Relaxed structures from a DFT study of Co on Ga's site in GaAs (F-43m)

They can include metastable forms and reference structures, such as a clean host or a free molecule. Learned potentials proposed many of the starting structures, and made any amorphous part.

A periodic cell (As64CoGa63, charge -2, net moment 2 μB), relaxed in r2SCAN:
128
Lattice="-11.336 0 11.336 0 11.336 11.336 -11.336 11.336 0" pbc="T T T"
As -7.087 7.086 4.248
As -9.919 9.92 4.235
As -12.746 12.747 4.228
As -4.25 4.247 4.251
Ga -5.669 5.669 5.666
Ga -8.514 8.51 5.658
Ga -11.335 11.334 5.65
Ga -5.669 11.337 5.667
Ga -14.156 14.156 5.654
As -7.084 4.247 7.086
As -9.915 7.082 7.088
As -4.249 7.083 7.086
As -12.754 9.917 7.08
As -7.086 9.912 7.086
As -15.587 12.758 7.084
As -9.92 12.753 7.08
As -12.758 15.588 7.085
Ga -8.515 5.648 8.514
Ga -11.341 8.497 8.499
Ga -5.658 8.508 8.513
Ga -14.173 11.332 8.499
Ga -8.5 11.338 8.498
Ga -17.017 14.157 8.516
Ga -11.333 14.174 8.499
Ga -14.155 17.02 8.517
As -9.92 4.221 9.928
As -12.753 7.077 9.919
As -7.088 7.081 9.915
As -15.591 9.917 9.918
As -9.919 9.916 9.917
As -4.235 9.916 9.925
As -18.443 12.748 9.926
As -12.754 12.754 9.917
As -7.083 12.752 9.919
As -15.586 15.588 9.914
As -9.92 15.594 9.918
As -12.748 18.447 9.925
Co -11.392 0.113 11.278
Ga -11.336 5.644 11.336
Ga -14.173 8.497 11.332
Ga -8.501 8.497 11.339
Ga -17.022 11.334 11.338
Ga -11.336 11.336 11.336
Ga -5.653 11.335 11.335
Ga -14.173 14.174 11.339
Ga -8.5 14.175 11.332
Ga -16.997 17.009 11.342
Ga -11.335 17.026 11.338
Ga -19.874 14.121 11.397
Ga -14.113 19.894 11.393
As -21.305 12.645 12.701
As -18.419 15.587 12.744
As -15.575 18.433 12.743
As -12.632 21.346 12.667
As -12.743 4.221 12.752
As -15.584 7.081 12.757
As -9.919 7.076 12.753
As -18.437 9.92 12.753
As -12.754 9.916 12.753
As -7.082 9.916 12.754
As -4.232 12.743 12.753
As -15.591 12.753 12.752
As -9.918 12.755 12.754
As -12.754 15.594 12.752
As -7.086 15.587 12.758
As -9.921 18.444 12.751
Ga -22.61 14.12 14.133
Ga -11.384 19.876 14.136
Ga -14.118 22.613 14.123
Ga -14.158 5.648 14.157
Ga -17.014 8.51 14.158
Ga -11.333 8.497 14.171
Ga -14.174 11.338 14.172
Ga -8.499 11.333 14.173
Ga -19.853 11.377 14.155
Ga -17.01 14.174 14.174
Ga -11.34 14.175 14.172
Ga -5.656 14.159 14.158
Ga -19.834 16.992 14.174
Ga -14.174 17.015 14.173
Ga -8.515 17.018 14.157
Ga -16.993 19.834 14.174
As -12.756 7.081 15.584
As -15.585 9.912 15.586
As -9.918 9.916 15.59
As -18.411 12.751 15.596
As -12.753 12.752 15.589
As -7.085 12.758 15.587
As -21.264 15.587 15.589
As -15.587 15.59 15.583
As -9.914 15.587 15.585
As -18.423 18.422 15.585
As -12.748 18.423 15.585
As -15.582 21.264 15.582
Ga -14.159 8.508 17.014
Ga -11.337 11.335 17.019
Ga -19.834 14.175 16.998
Ga -14.174 14.175 17.007
Ga -8.513 14.159 17.016
Ga -22.666 17.01 17.011
Ga -17.005 17.005 17.004
Ga -11.34 17.009 16.997
Ga -19.834 19.834 17.015
Ga -14.175 19.834 16.994
Ga -17.005 22.668 17.004
As -12.747 9.916 18.437
As -9.918 12.744 18.439
As -15.598 12.752 18.409
As -18.424 15.59 18.422
As -12.75 15.596 18.41
As -21.265 18.434 18.433
As -15.588 18.424 18.421
As -18.427 21.264 18.427
Ga -14.168 11.363 19.84
Ga -17.001 14.175 19.834
Ga -11.375 14.152 19.847
Ga -19.835 17.016 19.835
Ga -14.175 16.997 19.833
Ga -17.014 19.834 19.834
Ga -22.616 19.894 19.896
Ga -19.884 22.615 19.89
As -12.768 12.742 21.242
As -15.598 15.596 21.258
As -18.423 18.423 21.261
As -21.338 21.346 21.374
Ga -14.162 14.153 22.634
Ga -19.872 19.876 22.625
Ga -17.011 17.009 22.668

A periodic cell (As27CoGa26, charge +1, net moment 1 μB), relaxed in HSE06:
54
Lattice="-8.502 0 8.502 0 8.502 8.502 -8.502 8.502 0" pbc="T T T"
Ga -2.847 0.035 2.842
Ga -0.01 2.819 2.822
Ga -5.674 2.85 2.83
Ga -8.494 5.692 2.841
Ga -2.83 5.666 2.834
As -4.25 4.249 4.251
As -7.078 7.091 4.264
As -9.916 9.919 4.264
Ga -5.661 0.033 5.654
Ga -2.83 2.855 5.671
Ga -11.33 5.665 5.675
Ga -5.67 5.665 5.67
Ga -8.5 8.504 5.679
Ga -5.67 11.341 5.673
As -7.093 4.234 7.081
As -9.915 7.077 7.09
As -4.265 7.096 7.077
As -12.739 9.918 7.087
As -7.085 9.925 7.088
As -9.911 12.767 7.09
Ga -5.681 2.819 8.484
Ga -14.165 5.694 8.512
Ga -8.504 5.655 8.502
Ga -2.834 5.703 8.48
Ga -11.324 8.504 8.505
Ga -5.677 8.505 8.504
Ga -8.499 11.349 8.505
Co -8.497 16.966 8.505
As -9.922 4.233 9.914
As -12.738 7.09 9.926
As -7.092 7.076 9.912
As -15.599 9.853 9.91
As -9.915 9.925 9.919
As -4.258 9.924 9.912
As -12.753 12.745 9.918
As -7.086 12.767 9.917
As -9.914 15.61 9.932
Ga -5.678 5.669 11.326
Ga -14.161 8.514 11.344
Ga -8.499 8.505 11.328
Ga -11.331 11.341 11.334
As -9.925 7.096 12.743
As -7.093 9.925 12.748
As -12.751 9.922 12.754
As -15.587 12.746 12.754
As -9.915 12.748 12.751
As -12.752 15.568 12.753
Ga -8.515 5.701 14.167
Ga -11.332 8.528 14.176
Ga -8.523 11.315 14.185
As -9.889 9.848 15.616
As -12.752 12.747 15.59
As -15.575 15.609 15.591
Ga -11.322 11.316 16.99

A periodic cell (As27CoGa26, charge -1, net moment 3 μB), relaxed in HSE06:
54
Lattice="-8.502 0 8.502 0 8.502 8.502 -8.502 8.502 0" pbc="T T T"
As -7.084 7.09 4.237
As -9.921 9.925 4.244
As -4.251 4.261 4.251
Ga -2.83 2.84 5.671
Ga -5.674 5.682 5.67
Ga -8.502 8.503 5.659
As -7.081 4.245 7.081
As -9.919 7.084 7.084
As -4.238 7.089 7.082
As -12.758 9.925 7.083
As -7.083 9.923 7.084
As -9.919 12.77 7.085
Ga -8.502 5.658 8.502
Ga -11.343 8.503 8.502
Ga -5.66 8.502 8.502
Ga -14.19 11.318 8.525
Ga -8.502 11.348 8.502
Ga -11.329 14.184 8.53
Co -8.497 16.965 8.507
As -9.922 4.246 9.923
As -12.765 7.09 9.921
As -7.083 7.084 9.922
As -15.623 9.892 9.882
As -9.919 9.923 9.922
As -4.245 9.925 9.922
As -12.758 12.746 9.913
As -7.085 12.771 9.919
As -9.906 15.606 9.905
Ga -11.332 5.682 11.331
Ga -14.188 8.544 11.317
Ga -8.502 8.502 11.346
Ga -16.979 11.319 11.315
Ga -11.342 11.342 11.345
Ga -5.673 11.342 11.331
Ga -14.165 14.162 11.341
Ga -8.534 14.183 11.328
Ga -11.325 16.987 11.324
As -15.593 12.747 12.748
As -9.921 7.089 12.767
As -12.751 9.914 12.755
As -7.082 9.925 12.761
As -9.91 12.746 12.761
As -12.751 15.592 12.754
Ga -11.314 8.544 14.192
Ga -14.161 11.342 14.163
Ga -8.528 11.316 14.193
Ga -16.974 14.184 14.178
Ga -11.34 14.16 14.166
Ga -14.181 16.987 14.181
As -9.877 9.886 15.63
As -12.744 12.745 15.596
As -15.599 15.606 15.601
Ga -11.313 11.316 16.98
Ga -14.177 14.183 16.974

A periodic cell (As27CoGa26, charge -2, net moment 2 μB), relaxed in HSE06:
54
Lattice="-8.502 0 8.502 0 8.502 8.502 -8.502 8.502 0" pbc="T T T"
As -7.087 7.078 4.234
As -9.921 9.92 4.237
As -4.25 4.25 4.252
Ga -5.677 5.674 5.676
Ga -8.5 8.499 5.654
Ga -11.324 11.335 5.679
As -7.079 4.223 7.083
As -9.919 7.075 7.085
As -4.233 7.075 7.09
As -12.766 9.92 7.082
As -7.081 9.923 7.084
As -9.917 12.779 7.085
Co -8.52 0.099 8.487
Ga -8.501 5.639 8.502
Ga -11.349 8.499 8.504
Ga -5.654 8.499 8.501
Ga -8.501 11.357 8.503
Ga -14.192 11.299 8.557
Ga -11.292 14.21 8.566
As -9.835 15.671 9.841
As -9.92 4.224 9.925
As -12.768 7.078 9.918
As -7.083 7.075 9.921
As -15.615 9.854 9.89
As -9.919 9.923 9.923
As -4.235 9.918 9.925
As -12.75 12.753 9.91
As -7.084 12.78 9.921
Ga -11.326 5.674 11.328
Ga -14.185 8.541 11.32
Ga -16.948 11.299 11.313
Ga -5.678 11.334 11.325
Ga -14.159 14.152 11.347
Ga -8.565 14.21 11.296
Ga -11.297 16.947 11.3
Ga -8.502 8.499 11.351
Ga -11.348 11.343 11.352
As -9.912 7.075 12.772
As -12.751 9.902 12.755
As -7.078 9.918 12.77
As -15.597 12.752 12.756
As -9.906 12.754 12.752
As -12.752 15.594 12.754
Ga -11.323 8.533 14.182
Ga -14.154 11.344 14.158
Ga -8.55 11.307 14.186
Ga -16.937 14.211 14.214
Ga -11.345 14.151 14.16
Ga -14.206 16.947 14.21
As -9.908 9.88 15.597
As -12.754 12.755 15.6
As -15.664 15.673 15.674
Ga -14.21 14.21 16.943
Ga -11.319 11.308 16.956

A periodic cell (As27CoGa26, charge +2), relaxed in HSE06:
54
Lattice="-8.502 0 8.502 0 8.502 8.502 -8.502 8.502 0" pbc="T T T"
Ga -5.66 5.684 0.035
Ga -2.816 2.824 0.051
Ga -0.052 2.831 2.821
Ga -5.669 2.867 2.832
Ga -8.472 5.683 2.844
Ga -2.849 5.683 2.845
Ga -2.869 0.075 2.869
As -4.25 4.256 4.251
As -7.083 7.1 4.258
As -9.913 9.918 4.28
Ga -5.635 0.075 5.631
Ga -8.456 2.823 5.686
Ga -2.834 2.866 5.668
Ga -11.319 5.66 5.686
Ga -5.656 5.683 5.653
Ga -0.037 5.685 5.655
Ga -8.497 8.5 5.687
Ga -5.674 11.327 5.678
As -7.086 4.27 7.082
As -9.916 7.085 7.089
As -4.258 7.102 7.08
As -12.726 9.917 7.09
As -7.088 9.921 7.09
As -9.908 12.756 7.094
Ga -5.682 2.832 8.445
Ga -8.502 5.683 8.502
Ga -2.844 5.684 8.46
Ga -11.319 8.5 8.506
Ga -5.684 8.501 8.498
Ga -8.501 11.332 8.503
Co -8.491 16.872 8.512
As -15.726 9.805 9.778
As -9.92 4.27 9.92
As -12.747 7.101 9.922
As -7.086 7.085 9.916
As -9.915 9.921 9.915
As -4.276 9.919 9.915
As -12.758 12.733 9.925
As -7.094 12.759 9.911
As -9.899 15.672 9.897
Ga -5.684 5.664 11.32
Ga -14.191 8.506 11.316
Ga -8.506 8.501 11.317
Ga -11.326 11.327 11.331
As -9.923 7.102 12.745
As -7.09 9.919 12.726
As -15.581 12.733 12.748
As -12.752 9.93 12.754
As -9.92 12.733 12.763
As -12.75 15.546 12.755
Ga -11.313 8.507 14.192
As -12.743 12.731 15.586
As -15.609 15.672 15.606
As -9.767 9.786 15.74

A periodic cell (As27CoGa26, charge -4), relaxed in HSE06:
54
Lattice="-8.502 0 8.502 0 8.502 8.502 -8.502 8.502 0" pbc="T T T"
As -7.089 7.088 4.203
As -9.931 9.93 4.226
As -4.251 4.273 4.25
Ga -8.501 8.501 5.636
Ga -5.686 5.702 5.682
Ga -11.316 11.354 5.689
As -7.075 4.208 7.077
As -9.916 7.077 7.086
As -4.205 7.086 7.091
As -12.778 9.931 7.075
As -7.084 9.928 7.084
As -9.917 12.823 7.089
Ga -8.502 5.619 8.502
Ga -11.365 8.502 8.503
Ga -5.639 8.502 8.5
Ga -8.502 11.384 8.502
Co -8.5 16.965 8.505
Ga -14.233 11.259 8.6
Ga -11.269 14.24 8.619
As -15.752 9.754 9.753
As -9.802 15.77 9.804
As -9.926 4.207 9.929
As -12.798 7.088 9.914
As -7.087 7.079 9.918
As -9.919 9.929 9.921
As -4.225 9.93 9.93
As -12.765 12.744 9.902
As -7.088 12.826 9.914
Ga -11.32 5.702 11.318
Ga -14.243 8.611 11.261
Ga -16.905 11.255 11.274
Ga -5.689 11.356 11.311
Ga -14.17 14.123 11.34
Ga -8.617 14.244 11.266
Ga -11.309 16.918 11.309
Ga -8.504 8.502 11.367
Ga -11.364 11.35 11.37
As -15.607 12.743 12.743
As -9.913 7.086 12.8
As -12.75 9.886 12.757
As -7.072 9.931 12.777
As -9.895 12.74 12.766
As -12.754 15.548 12.752
Ga -14.138 11.35 14.141
Ga -11.26 8.609 14.247
Ga -8.6 11.254 14.236
Ga -11.338 14.118 14.166
Ga -16.889 14.242 14.241
Ga -14.197 16.919 14.197
As -12.739 12.739 15.61
As -15.702 15.772 15.704
As -9.748 9.75 15.757
Ga -11.268 11.256 16.905
Ga -14.237 14.243 16.887

A periodic cell (As27CoGa26, charge -4, net moment 2 μB), relaxed in HSE06:
54
Lattice="-8.502 0 8.502 0 8.502 8.502 -8.502 8.502 0" pbc="T T T"
Ga -2.829 5.64 2.833
As -7.086 7.075 4.228
As -9.914 9.91 4.244
As -4.253 4.234 4.254
Ga -5.675 5.645 5.672
Ga -11.333 5.673 5.671
Ga -8.479 8.478 5.67
Ga -11.318 11.306 5.69
As -7.084 4.227 7.086
As -9.911 7.084 7.095
As -4.241 7.078 7.07
As -12.761 9.905 7.093
As -7.082 9.927 7.078
As -9.917 12.768 7.086
Co -8.514 0.132 8.49
Ga -8.483 5.633 8.522
Ga -11.337 8.472 8.529
Ga -5.646 8.49 8.499
Ga -8.491 11.326 8.512
Ga -14.181 11.297 8.56
Ga -11.294 14.202 8.552
As -9.851 15.678 9.831
As -9.918 4.227 9.923
As -12.777 7.07 9.924
As -7.079 7.093 9.92
As -15.603 9.873 9.905
As -9.923 9.921 9.922
As -4.245 9.926 9.916
As -12.745 12.763 9.905
As -7.097 12.785 9.909
Ga -14.182 8.525 11.326
Ga -16.944 11.297 11.328
Ga -11.336 11.332 11.35
Ga -5.682 11.342 11.324
Ga -8.563 14.219 11.289
Ga -11.296 16.961 11.301
Ga -8.5 8.484 11.357
Ga -14.151 14.155 11.351
As -12.763 9.925 12.739
As -9.919 12.771 12.747
As -9.929 7.074 12.763
As -7.087 9.922 12.76
As -15.596 12.763 12.759
As -12.752 15.613 12.752
Ga -11.336 8.533 14.165
Ga -14.15 11.333 14.168
Ga -8.55 11.321 14.182
Ga -16.947 14.199 14.213
Ga -14.205 16.957 14.211
As -9.923 9.889 15.582
As -12.758 12.773 15.587
As -15.675 15.676 15.659
Ga -14.215 14.217 16.946
Ga -11.322 11.324 16.956

A periodic cell (As27CoGa26, charge -3, net moment 1 μB), relaxed in HSE06 with forces of up to 0.20 eV/Å left:
54
Lattice="-8.502 0 8.502 0 8.502 8.502 -8.502 8.502 0" pbc="T T T"
As -4.252 4.245 4.245
As -7.092 7.075 4.234
As -9.919 9.912 4.239
Ga -5.676 5.659 5.671
Ga -8.494 8.49 5.663
Ga -11.32 11.331 5.678
As -7.08 4.217 7.081
As -9.916 7.067 7.082
As -4.242 7.075 7.083
As -12.757 9.912 7.08
As -7.08 9.924 7.078
As -9.911 12.78 7.084
Co -8.495 0.15 8.501
Ga -8.492 5.631 8.505
Ga -11.333 8.489 8.505
Ga -5.655 8.493 8.501
Ga -8.493 11.345 8.502
Ga -14.177 11.297 8.556
Ga -11.287 14.211 8.56
As -9.842 15.685 9.834
As -9.916 4.217 9.917
As -12.762 7.073 9.906
As -7.078 7.069 9.918
As -15.584 9.863 9.915
As -9.916 9.923 9.917
As -4.242 9.917 9.918
As -12.738 12.754 9.906
As -7.089 12.788 9.908
Ga -11.325 5.657 11.323
Ga -14.169 8.513 11.329
Ga -8.493 8.492 11.343
Ga -16.944 11.295 11.321
Ga -5.679 11.342 11.318
Ga -14.152 14.142 11.347
Ga -8.564 14.218 11.285
Ga -11.302 16.95 11.302
Ga -11.334 11.331 11.353
As -12.75 9.908 12.747
As -9.902 12.755 12.748
As -9.911 7.073 12.755
As -7.076 9.917 12.756
As -15.593 12.753 12.759
As -12.747 15.594 12.75
Ga -11.328 8.517 14.169
Ga -14.145 11.332 14.162
Ga -8.548 11.298 14.184
Ga -11.335 14.147 14.162
Ga -16.935 14.21 14.212
Ga -14.194 16.949 14.198
As -9.911 9.861 15.587
As -12.75 12.756 15.595
As -15.663 15.685 15.658
Ga -11.315 11.299 16.95
Ga -14.211 14.217 16.936

A periodic cell (As27CoGa26, charge +2, net moment 2 μB), relaxed in HSE06:
54
Lattice="-8.502 0 8.502 0 8.502 8.502 -8.502 8.502 0" pbc="T T T"
Ga -2.842 0.029 2.839
Ga -0.013 2.816 2.821
Ga -5.676 2.863 2.827
Ga -8.504 5.697 2.843
As -4.25 4.246 4.252
As -7.078 7.08 4.258
As -9.923 9.913 4.265
Ga -5.664 0.028 5.66
Ga -2.826 2.864 5.675
Ga -11.334 5.673 5.67
Ga -5.672 5.674 5.673
Ga -8.502 8.511 5.675
As -7.094 4.227 7.082
As -9.917 7.068 7.088
As -4.259 7.086 7.077
As -12.738 9.912 7.08
As -7.089 9.916 7.09
As -9.911 12.77 7.091
Ga -5.683 2.817 8.482
Ga -14.164 5.698 8.503
Ga -8.501 5.666 8.503
Ga -2.834 5.706 8.489
Ga -11.329 8.512 8.504
Ga -5.673 8.514 8.505
Ga -8.499 11.365 8.505
Co -8.498 16.979 8.505
As -9.919 4.227 9.913
As -12.744 7.079 9.926
As -7.087 7.07 9.917
As -15.592 9.849 9.916
As -9.912 9.917 9.915
As -4.26 9.916 9.921
As -12.759 12.733 9.913
As -7.087 12.772 9.917
As -9.912 15.605 9.93
Ga -11.33 5.674 11.334
Ga -5.674 5.671 11.33
Ga -14.158 8.526 11.348
Ga -8.499 8.515 11.332
Ga -11.328 11.351 11.331
As -9.925 7.085 12.746
As -7.083 9.918 12.745
As -15.593 12.734 12.747
As -12.75 9.924 12.755
As -9.914 12.735 12.76
As -12.754 15.576 12.751
Ga -8.508 5.704 14.168
Ga -11.334 8.539 14.172
Ga -8.517 11.315 14.185
Ga -14.176 11.351 14.177
As -9.898 9.848 15.607
As -12.744 12.733 15.591
As -15.578 15.604 15.593
Ga -11.321 11.316 16.995

A periodic cell (As27CoGa26), relaxed in HSE06:
54
Lattice="-8.502 0 8.502 0 8.502 8.502 -8.502 8.502 0" pbc="T T T"
Ga -2.8 0.037 2.8
Ga -2.816 5.627 2.821
Ga -8.503 5.728 2.803
Ga -8.472 11.285 2.821
Ga -5.6 8.477 2.903
As -4.249 4.237 4.252
As -7.071 7.071 4.276
As -9.906 9.917 4.265
Ga -2.894 8.485 5.607
Ga -5.703 0.035 5.7
Ga -5.681 5.626 5.685
Ga -8.493 8.492 5.683
Ga -11.329 11.343 5.676
As -7.098 4.191 7.094
As -9.911 7.065 7.093
As -4.272 7.075 7.073
As -12.741 9.915 7.098
As -7.086 9.931 7.09
As -9.916 12.771 7.083
Co -8.503 0.183 8.505
Ga -8.502 5.629 8.503
Ga -14.205 5.73 8.505
Ga -2.795 5.732 8.493
Ga -11.322 8.491 8.51
Ga -5.68 8.492 8.497
Ga -14.188 11.282 8.528
Ga -2.82 11.288 8.466
Ga -8.499 11.356 8.504
As -9.781 15.728 9.79
As -9.908 4.19 9.909
As -12.728 7.071 9.934
As -7.091 7.066 9.912
As -15.567 9.717 9.946
As -9.915 9.93 9.917
As -4.26 9.92 9.906
As -12.745 12.77 9.904
As -7.082 12.774 9.923
Ga -8.507 8.492 11.324
Ga -5.675 11.343 11.329
Ga -11.33 11.36 11.328
Ga -14.167 14.167 11.339
As -9.93 7.075 12.733
As -7.097 9.919 12.743
As -9.911 12.775 12.741
As -12.751 9.96 12.755
As -15.599 12.77 12.763
As -12.753 15.604 12.752
Ga -8.503 5.732 14.205
Ga -8.541 11.292 14.176
Ga -14.176 11.36 14.177
Ga -11.342 14.169 14.167
As -9.935 9.742 15.56
As -12.763 12.772 15.6
As -15.718 15.731 15.726

A periodic cell (As27CoGa26, net moment 2 μB), relaxed in HSE06:
54
Lattice="-8.502 0 8.502 0 8.502 8.502 -8.502 8.502 0" pbc="T T T"
Ga -2.815 0.022 2.815
Ga -5.67 2.84 2.833
Ga -8.515 5.682 2.832
As -7.078 7.085 4.244
As -4.251 4.254 4.251
As -9.908 9.919 4.25
Ga -5.688 0.022 5.686
Ga -2.834 2.84 5.667
Ga -11.335 5.676 5.67
Ga -5.673 5.673 5.672
Ga -8.494 8.499 5.665
As -7.087 4.237 7.087
As -9.914 7.088 7.089
As -4.244 7.086 7.077
As -12.754 9.919 7.095
As -7.083 9.922 7.084
As -9.92 12.754 7.083
Ga -14.173 5.683 8.492
Ga -8.502 5.661 8.502
Ga -2.83 5.684 8.51
Ga -11.339 8.499 8.51
Ga -5.665 8.499 8.494
Ga -14.189 11.327 8.529
Ga -8.502 11.343 8.502
Co -8.497 16.979 8.507
As -9.916 4.237 9.917
As -12.759 7.086 9.926
As -7.088 7.088 9.916
As -15.619 9.875 9.889
As -9.92 9.922 9.921
As -4.25 9.92 9.909
As -12.756 12.75 9.917
As -7.084 12.756 9.921
As -9.898 15.586 9.899
Ga -11.332 5.672 11.331
Ga -5.668 5.678 11.334
Ga -14.18 8.54 11.326
Ga -8.51 8.499 11.34
Ga -16.974 11.328 11.317
Ga -11.341 11.344 11.343
As -15.587 12.751 12.75
As -9.926 7.085 12.76
As -12.751 9.917 12.755
As -7.096 9.921 12.754
As -9.915 12.751 12.759
As -12.752 15.594 12.754
Ga -8.491 5.683 14.172
Ga -11.322 8.541 14.183
Ga -14.163 11.344 14.166
Ga -8.534 11.326 14.191
As -9.881 9.871 15.623
As -12.746 12.75 15.592
As -15.607 15.586 15.607
Ga -11.314 11.325 16.975

A periodic cell (As27CoGa26, charge +2), relaxed in DD-RSH-CAM:
54
Lattice="-8.502 0 8.502 0 8.502 8.502 -8.502 8.502 0" pbc="T T T"
Ga -0.027 2.798 2.821
Ga -5.683 2.882 2.833
Ga -8.498 5.723 2.841
Ga -5.665 8.508 2.843
Ga -2.864 0.063 2.869
As -4.256 4.258 4.261
As -7.081 7.09 4.282
As -9.931 9.925 4.292
Ga -5.626 0.048 5.621
Ga -2.833 2.89 5.693
Ga -11.328 5.671 5.678
Ga -5.672 5.675 5.684
Ga -8.509 8.515 5.69
Ga -5.677 11.338 5.677
As -7.104 4.228 7.089
As -9.921 7.073 7.098
As -4.265 7.098 7.085
As -12.738 9.921 7.086
As -7.095 9.921 7.101
As -9.901 12.787 7.096
Ga -5.718 2.794 8.492
Ga -14.143 5.685 8.496
Ga -8.507 5.668 8.509
Ga -2.814 5.741 8.498
Ga -11.332 8.518 8.51
Ga -5.682 8.516 8.512
Ga -2.814 11.303 8.508
Ga -8.503 11.369 8.51
Co -8.465 16.878 8.457
As -9.92 4.223 9.918
As -12.737 7.073 9.925
As -7.094 7.074 9.918
As -15.666 9.773 9.889
As -9.914 9.925 9.916
As -4.275 9.926 9.927
As -12.753 12.739 9.891
As -7.087 12.785 9.912
As -9.892 15.704 9.941
Ga -11.33 5.67 11.34
Ga -5.679 5.663 11.318
Ga -8.502 8.521 11.332
Ga -11.339 11.36 11.326
As -9.917 7.082 12.742
As -12.751 9.924 12.741
As -7.088 9.929 12.741
As -15.581 12.71 12.727
As -9.914 12.747 12.741
As -12.745 15.548 12.736
Ga -8.491 5.697 14.153
Ga -11.338 8.528 14.167
Ga -8.53 11.315 14.194
As -15.522 15.6 15.545
As -9.878 9.81 15.638
As -12.727 12.709 15.581

A periodic cell (As27CoGa26, charge +1, net moment 1 μB), relaxed in DD-RSH-CAM:
54
Lattice="-8.502 0 8.502 0 8.502 8.502 -8.502 8.502 0" pbc="T T T"
Ga -2.849 0.024 2.842
Ga -5.673 2.847 2.832
Ga -0.011 2.825 2.822
Ga -8.497 5.685 2.842
As -4.25 4.25 4.252
As -7.082 7.092 4.26
As -9.916 9.917 4.261
Ga -5.661 0.022 5.654
Ga -2.83 2.849 5.67
Ga -11.33 5.664 5.674
Ga -5.668 5.672 5.667
Ga -8.501 8.506 5.678
Ga -5.67 11.343 5.673
As -7.089 4.243 7.077
As -9.915 7.076 7.089
As -4.263 7.095 7.08
As -12.742 9.916 7.087
As -7.086 9.925 7.088
As -9.914 12.764 7.088
Ga -5.68 2.824 8.483
Ga -14.163 5.687 8.508
Ga -8.503 5.656 8.502
Ga -2.838 5.695 8.484
Ga -11.325 8.506 8.504
Ga -5.676 8.507 8.505
Ga -8.5 11.351 8.504
Co -8.497 16.973 8.506
As -9.925 4.242 9.918
As -12.741 7.09 9.921
As -7.091 7.077 9.913
As -15.569 9.899 9.939
As -9.914 9.925 9.918
As -4.257 9.923 9.914
As -12.755 12.742 9.913
As -7.084 12.763 9.918
As -9.945 15.574 9.959
Ga -11.335 5.673 11.338
Ga -5.678 5.667 11.326
Ga -14.16 8.516 11.344
Ga -8.499 8.507 11.33
Ga -11.33 11.343 11.333
As -9.922 7.095 12.745
As -7.091 9.923 12.749
As -12.749 9.92 12.755
As -15.593 12.743 12.751
As -9.909 12.744 12.755
As -12.753 15.571 12.753
Ga -8.511 5.694 14.165
Ga -11.332 8.527 14.176
Ga -8.519 11.32 14.186
As -9.917 9.887 15.59
As -12.747 12.742 15.595
As -15.549 15.575 15.563
Ga -11.322 11.32 16.995

A periodic cell (As27CoGa26, charge -1, net moment 3 μB), relaxed in DD-RSH-CAM:
54
Lattice="-8.502 0 8.502 0 8.502 8.502 -8.502 8.502 0" pbc="T T T"
As -7.084 7.089 4.238
As -9.923 9.925 4.246
As -4.251 4.261 4.251
Ga -2.83 2.841 5.671
Ga -5.673 5.681 5.669
Ga -8.502 8.503 5.659
As -7.08 4.248 7.08
As -9.919 7.085 7.085
As -4.239 7.088 7.083
As -12.756 9.925 7.081
As -7.084 9.923 7.085
As -9.919 12.77 7.084
Ga -8.502 5.658 8.502
Ga -11.344 8.503 8.502
Ga -5.66 8.502 8.502
Ga -14.18 11.327 8.521
Ga -8.502 11.349 8.502
Ga -11.337 14.175 8.53
Co -8.497 16.967 8.507
As -9.923 4.248 9.924
As -12.764 7.089 9.921
As -7.084 7.085 9.921
As -15.596 9.922 9.908
As -9.918 9.922 9.921
As -4.247 9.926 9.924
As -12.759 12.746 9.918
As -7.084 12.77 9.92
As -9.936 15.581 9.933
Ga -11.333 5.681 11.332
Ga -14.18 8.54 11.325
Ga -8.502 8.502 11.346
Ga -16.983 11.327 11.325
Ga -11.341 11.341 11.343
Ga -5.673 11.343 11.332
Ga -14.166 14.163 11.34
Ga -8.534 14.175 11.335
Ga -11.335 16.987 11.333
As -15.588 12.746 12.747
As -9.92 7.087 12.766
As -12.751 9.918 12.755
As -7.08 9.926 12.759
As -9.915 12.745 12.762
As -12.751 15.586 12.754
Ga -11.323 8.539 14.183
Ga -14.163 11.341 14.165
Ga -8.524 11.324 14.184
Ga -16.974 14.175 14.17
Ga -11.339 14.162 14.167
Ga -14.171 16.987 14.172
As -9.904 9.916 15.603
As -12.744 12.745 15.591
As -15.57 15.58 15.572
Ga -11.323 11.324 16.984
Ga -14.169 14.175 16.974

A periodic cell (As27CoGa26, charge -2, net moment 2 μB), relaxed in DD-RSH-CAM:
54
Lattice="-8.502 0 8.502 0 8.502 8.502 -8.502 8.502 0" pbc="T T T"
As -7.086 7.077 4.232
As -9.923 9.921 4.237
As -4.25 4.251 4.252
Ga -5.676 5.674 5.675
Ga -8.5 8.499 5.653
Ga -11.324 11.336 5.679
As -7.077 4.225 7.082
As -9.918 7.076 7.086
As -4.232 7.074 7.09
As -12.765 9.921 7.08
As -7.082 9.922 7.084
As -9.918 12.78 7.085
Co -8.52 0.091 8.487
Ga -8.501 5.638 8.502
Ga -11.35 8.499 8.504
Ga -5.653 8.499 8.501
Ga -8.501 11.358 8.503
Ga -14.187 11.305 8.555
Ga -11.298 14.204 8.567
As -9.921 4.225 9.927
As -12.769 7.077 9.918
As -7.084 7.077 9.92
As -15.608 9.876 9.896
As -9.919 9.923 9.922
As -4.236 9.919 9.927
As -12.751 12.752 9.912
As -7.083 12.781 9.922
As -9.857 15.656 9.86
Ga -11.327 5.674 11.328
Ga -14.187 8.542 11.318
Ga -16.95 11.304 11.318
Ga -5.679 11.335 11.325
Ga -14.161 14.153 11.346
Ga -8.567 14.206 11.3
Ga -11.305 16.947 11.308
Ga -8.503 8.499 11.352
Ga -11.347 11.342 11.352
As -9.913 7.074 12.773
As -12.751 9.9 12.755
As -7.076 9.919 12.769
As -15.595 12.752 12.755
As -9.907 12.754 12.753
As -12.752 15.589 12.754
Ga -11.321 8.534 14.184
Ga -14.154 11.342 14.158
Ga -8.548 11.311 14.183
Ga -16.936 14.205 14.209
Ga -11.344 14.152 14.162
Ga -14.198 16.947 14.202
As -9.913 9.897 15.593
As -12.753 12.754 15.599
As -15.645 15.657 15.652
Ga -14.205 14.205 16.941
Ga -11.323 11.312 16.958
